Calculated properties

We ran SevenNet-l3i5 (machine-learned potential) on GeIn2MgO6 [No. 148] (remark: without LO-TO splitting) and found that its highest Γ-point phonon frequency is 653 1/cm.

We ran HSE on BaTa2O6 [P4/mmm] (remark: without LO-TO splitting) and found that its highest Γ-point phonon frequency is 897 1/cm.

We ran HSE06+D3(BJ) on vanadium diselenide (VSe2) [No. 166] (on the lattice of TaSe2) (remark: without LO-TO splitting) and found that its highest Γ-point phonon frequency is 345 1/cm.

We ran MACE-MPA-0 (machine-learned potential) on cesium sodium iron chloride double perovskite (+2.25% shear strain between [001] and [110]) (remark: without LO-TO splitting) and found that its highest Γ-point phonon frequency is 254 1/cm. Measurements on unstrained Cs2NaFeCl6 (Fm-3m) find a highest zone-centre phonon of 299.7 cm⁻¹ (single crystal, 110 K, polarised Raman scattering).

We ran GGA-PBEsol on Al4N3Sb [Pm] (remark: without LO-TO splitting) and found that its highest Γ-point phonon frequency is 786 1/cm.

When YV2Al4 [I4/mmm] is calculated with MACE-MPA-0 (machine-learned potential) (remark: without LO-TO splitting), the highest Γ-point phonon frequency is 325 1/cm.

We ran vdW-DF2 on ordered In0.5Al0.5MoO4 [No. 164] (remark: without LO-TO splitting) and found that its highest Γ-point phonon frequency is 941 1/cm.

We ran PET-OMAD-S (machine-learned potential) on ordered Sn0.25Si0.25Ge0.5 [No. 6] (+2% uniaxial strain along [010], other dimensions held) (remark: without LO-TO splitting) and found that its highest Γ-point phonon frequency is 363 1/cm.

We ran HSE on Cd3GaIn2P3Se3 [No. 8] (+0.8% biaxial strain in the (010) plane) (remark: without LO-TO splitting) and found that its highest Γ-point phonon frequency is 344 1/cm.

When AgBiGe [No. 156] is calculated with PET-OMat-S (machine-learned potential) (remark: without LO-TO splitting), the highest Γ-point phonon frequency is 164 1/cm.

We ran EAM (force field) on beta-tungsten (+1% uniaxial strain along [110]) (remark: without LO-TO splitting) and found that its highest Γ-point phonon frequency is 208 1/cm.

We ran CHGNet 0.3.0 (machine-learned potential) on GeC [P-6m2] (-2% biaxial strain in the (0001) plane) (remark: without LO-TO splitting) and found that its highest Γ-point phonon frequency is 910 1/cm.

We ran GGA-PBEsol on lithium hexafluorogermanate (Li2GeF6) [No. 162] (remark: without LO-TO splitting) and found that its highest Γ-point phonon frequency is 591 1/cm.

When PSiW2 [No. 99] is calculated with HSE (remark: without LO-TO splitting), the highest Γ-point phonon frequency is 394 1/cm.

When hafnium nickel silicide (HfNi2Si2) [No. 139] (at 5 GPa) is calculated with HSE (remark: without LO-TO splitting), the highest Γ-point phonon frequency is 526 1/cm.

We ran HSE on intermetallic PdIn2 [No. 140] (+0.8% biaxial strain in the (100) plane) (remark: without LO-TO splitting) and found that its highest Γ-point phonon frequency is 188 1/cm.

When Ba2Cl2MgO2 [No. 12] is calculated with GGA-PBEsol (remark: without LO-TO splitting), the highest Γ-point phonon frequency is 651 1/cm.

We ran GGA-PBEsol on hafnium selenide (HfSe) [No. 109] (remark: without LO-TO splitting) and found that its highest Γ-point phonon frequency is 225 1/cm.

We ran PET-OMat-S (machine-learned potential) on ScLaAgCu [F-43m] (remark: without LO-TO splitting) and found that its highest Γ-point phonon frequency is 147 1/cm.

When Cu2HgBr2I2 [P1] is calculated with PET-OMat-S (machine-learned potential) (remark: without LO-TO splitting), the highest Γ-point phonon frequency is 146 1/cm.

We ran GGA-PBEsol on molybdenum germanide (MoGe) [No. 221] (on the lattice of MoSi) (remark: without LO-TO splitting) and found that its highest Γ-point phonon frequency is 240 1/cm.

When ordered Cd0.25Zn0.75S0.75Te0.25 [No. 156] (at 1 GPa) is calculated with r²SCAN (remark: without LO-TO splitting), the highest Γ-point phonon frequency is 339 1/cm.

We ran GGA-PBEsol on magnesium germanium nitride (MgGeN2) [No. 122] (remark: without LO-TO splitting) and found that its highest Γ-point phonon frequency is 736 1/cm.

When calcium magnesium selenide (CaMgSe2) [No. 123] is calculated with vdW-DF-C09 (remark: without LO-TO splitting), the highest Γ-point phonon frequency is 239 1/cm.